DFT results

Ag2ReCl6 (Fm-3m) | r²SCAN | maximum magnetic moment on an individual atom: 1.75 μ_B | magnetic polarization J: 0.00 T | lowest energy among non-FM spin configurations, referenced to FM: -40 meV per magnetic atom
GdWB4 (P6/mmm) | r²SCAN | maximum magnetic moment on an individual atom: 6.95 μ_B | magnetic polarization J: 1.30 T | Fermi-level spin polarization magnitude: 23 % | lowest energy among non-FM spin configurations, referenced to FM: 7 meV per magnetic atom
RbBa2CrTe4Br (I4/mcm) | GGA-PBE | maximum magnetic moment on an individual atom: 2.13 μ_B | magnetic polarization J: 0.07 T | Fermi-level spin polarization magnitude: 100 % | lowest energy among non-FM spin configurations, referenced to FM: 1 meV per magnetic atom
FeTiN2 (P63/mmc) | r²SCAN | maximum magnetic moment on an individual atom: 3.46 μ_B | magnetic polarization J: 0.00 T | lowest energy among non-FM spin configurations, referenced to FM: -61 meV per magnetic atom
Z-phase CrNbN | r²SCAN | maximum magnetic moment on an individual atom: 1.33 μ_B | magnetic polarization J: 0.00 T | Fermi-level spin polarization magnitude: 0.0 % | lowest energy among non-FM spin configurations, referenced to FM: -48 meV per magnetic atom
Na3Mn2Sn2S8 (P2) | GGA-PBE | maximum magnetic moment on an individual atom: 4.00 μ_B | magnetic polarization J: 0.00 T | lowest energy among non-FM spin configurations, referenced to FM: -28 meV per magnetic atom
Lu3AuN (Pm-3m) | GGA-PBE | maximum magnetic moment on an individual atom: 0.10 μ_B | magnetic polarization J: 0.11 T | Fermi-level spin polarization magnitude: 43 % | lowest energy among non-FM spin configurations, referenced to FM: 4 meV per magnetic atom
NaFe(TeO3)2 (P21/c) | r²SCAN | maximum magnetic moment on an individual atom: 3.94 μ_B | magnetic polarization J: 0.00 T | lowest energy among non-FM spin configurations, referenced to FM: -10.8 meV per magnetic atom
WO(PO4) (Pnma) | r2SCAN+rVV10 (remark: the magnetic order is undecided) | maximum magnetic moment on an individual atom: 0.42 μ_B | magnetic polarization J: 0.12 T | Fermi-level spin polarization magnitude: 96 % | lowest energy among non-FM spin configurations, referenced to FM: 3 meV per magnetic atom
RbFe2(PO4)2 (I-4) | r²SCAN | maximum magnetic moment on an individual atom: 3.54 μ_B | magnetic polarization J: 0.00 T | Fermi-level spin polarization magnitude: 0.0 % | lowest energy among non-FM spin configurations, referenced to FM: -10 meV per magnetic atom
Co3Se4 (C2/m) | GGA-PBE | maximum magnetic moment on an individual atom: 0.89 μ_B | magnetic polarization J: 0.13 T | Fermi-level spin polarization magnitude: 24 % | lowest energy among non-FM spin configurations, referenced to FM: -1 meV per magnetic atom
NiVO4 (C2/c) | r2SCAN+U (remark: the magnetic order is undecided) | maximum magnetic moment on an individual atom: 1.07 μ_B | magnetic polarization J: 0.17 T | lowest energy among non-FM spin configurations, referenced to FM: 1 meV per magnetic atom
PrScSi (I4/mmm) | GGA-PBE (remark: 4f moments left out) | maximum magnetic moment on an individual atom: 0.19 μ_B | magnetic polarization J: 0.11 T | Fermi-level spin polarization magnitude: 17 % | lowest energy among non-FM spin configurations, referenced to FM: 1.9 meV per magnetic atom
CrHfS2 (Cmcm) | r²SCAN | maximum magnetic moment on an individual atom: 3.48 μ_B | magnetic polarization J: 0.00 T | Fermi-level spin polarization magnitude: 0.0 % | lowest energy among non-FM spin configurations, referenced to FM: -26 meV per magnetic atom
CrRuSbO6 (P42nm) | r2SCAN+U | maximum magnetic moment on an individual atom: 2.38 μ_B | magnetic polarization J: 0.12 T | lowest energy among non-FM spin configurations, referenced to FM: -83 meV per magnetic atom
Li4Co3Cr2O10 (R-3m) | r²SCAN | maximum magnetic moment on an individual atom: 2.05 μ_B | magnetic polarization J: 0.36 T | Fermi-level spin polarization magnitude: 100 % | lowest energy among non-FM spin configurations, referenced to FM: 78 meV per magnetic atom
Mg2V3N5 (P-1) | r²SCAN | maximum magnetic moment on an individual atom: 1.25 μ_B | magnetic polarization J: 0.00 T
LiCuFeF6 (P42nm) | GGA-PBE | maximum magnetic moment on an individual atom: 3.79 μ_B | magnetic polarization J: 0.45 T | Fermi-level spin polarization magnitude: 100 % | lowest energy among non-FM spin configurations, referenced to FM: 6 meV per magnetic atom
Al3CrO6 (P-1) | r2SCAN+U | maximum magnetic moment on an individual atom: 2.40 μ_B | magnetic polarization J: 0.00 T | lowest energy among non-FM spin configurations, referenced to FM: -55 meV per magnetic atom
FeO (P4/nmm) | GGA-PBE | maximum magnetic moment on an individual atom: 3.35 μ_B | magnetic polarization J: 0.00 T | Fermi-level spin polarization magnitude: 0.0 % | lowest energy among non-FM spin configurations, referenced to FM: -65 meV per magnetic atom [measured: FeO (Fm-3m): ordered moment 4.03 μB (for Fe, for the composition Fe₀.₉₉O, at 8 K, by neutron diffraction, on a powder)]
Eu2FeP2 (P-3m1) | r2SCAN+rVV10 (remark: the magnetic order is undecided) | maximum magnetic moment on an individual atom: 6.58 μ_B | magnetic polarization J: 1.08 T | Fermi-level spin polarization magnitude: 94 % | lowest energy among non-FM spin configurations, referenced to FM: -84.7 meV per magnetic atom
MgMn2As2 (P-4m2) | r²SCAN | maximum magnetic moment on an individual atom: 3.99 μ_B | magnetic polarization J: 0.00 T | lowest energy among non-FM spin configurations, referenced to FM: -453.5 meV per magnetic atom
MnCoZn2 (I4/mmm) | r²SCAN | maximum magnetic moment on an individual atom: 3.60 μ_B | Fermi-level spin polarization magnitude: 10 %
CoIrP (Pnma) | r²SCAN (remark: the magnetic order is undecided) | maximum magnetic moment on an individual atom: 1.41 μ_B | magnetic polarization J: 0.39 T | Fermi-level spin polarization magnitude: 15 % | lowest energy among non-FM spin configurations, referenced to FM: 3 meV per magnetic atom
NiCrF5 (Immm) | r2SCAN+U | maximum magnetic moment on an individual atom: 2.35 μ_B | magnetic polarization J: 0.00 T | lowest energy among non-FM spin configurations, referenced to FM: -21.8 meV per magnetic atom
FeVO4 (F-43m) | PBE+U | maximum magnetic moment on an individual atom: 3.68 μ_B | magnetic polarization J: 0.00 T | lowest energy among non-FM spin configurations, referenced to FM: -25 meV per magnetic atom [measured: FeVO4 (P-1): ordered moment 4.51 μB (for Fe, the largest of three sites, along the ellipse's major axis, at 2 K, by neutron diffraction)]
Li8CuO4(O2)3 (P4/mmm) | GGA-PBE | maximum magnetic moment on an individual atom: 0.34 μ_B | magnetic polarization J: 0.17 T | Fermi-level spin polarization magnitude: 82 % | lowest energy among non-FM spin configurations, referenced to FM: 0.0 meV per magnetic atom
CoFeS4 (P21/c) | r2SCAN+rVV10 | maximum magnetic moment on an individual atom: 0.99 μ_B | magnetic polarization J: 0.14 T | Fermi-level spin polarization magnitude: 100 % | lowest energy among non-FM spin configurations, referenced to FM: 13 meV per magnetic atom
alpha-MnSe | r²SCAN | maximum magnetic moment on an individual atom: 4.37 μ_B | magnetic polarization J: 0.00 T | lowest energy among non-FM spin configurations, referenced to FM: -94 meV per magnetic atom
Rb3W2I9 (R3m) | r2SCAN+rVV10 | maximum magnetic moment on an individual atom: 1.43 μ_B | magnetic polarization J: 0.00 T | lowest energy among non-FM spin configurations, referenced to FM: -168 meV per magnetic atom
Gd3Ag2Al7 (R-3m) | r²SCAN | maximum magnetic moment on an individual atom: 7.28 μ_B | magnetic polarization J: 1.10 T | Fermi-level spin polarization magnitude: 19 % | lowest energy among non-FM spin configurations, referenced to FM: 0.0 meV per magnetic atom
MgFeCo2 (Fm-3m) | r²SCAN | maximum magnetic moment on an individual atom: 2.91 μ_B | magnetic polarization J: 1.28 T | Fermi-level spin polarization magnitude: 64 % | lowest energy among non-FM spin configurations, referenced to FM: 103 meV per magnetic atom